{"formula": "PtAl", "sg": "C2/m, No. 12", "xc": "optB86b-vdW", "calculated energy gap [eV]": 0.00, "lab value": "PtAl (P213): band gap = 0 eV (a metal, no gap)"}